DFT results

MgZnO2 (space group Pm) / PBE+U / calculated max. energy gap near E_F: 1.918 eV / calculated gap between the highest occupied and lowest unoccupied levels: 1.918 eV; vs experimental value: MgZnO2 (alloy, P63mc): band gap = 4.5 eV (film)